Compound, Space group, Method, Compression modulus [GPa], observed
MgGeO3, R32, MACE-MPA-0 (machine-learned potential), 165, "MgGeO3 (ilmenite, R-3): bulk modulus = 195 GPa"
MgZnPF, P-6m2, PBE+D3, 77, -
lithium tantalum oxide (LiTaO3), R-3c, GGA-PBEsol, 158, "LiTaO3 (trigonal, R3c): bulk modulus = 126.36 GPa (298 K, Hill average of measured adiabatic single-crystal elastic constants)"
Ga2PBr, R3m, PBE+D3(BJ), 27, -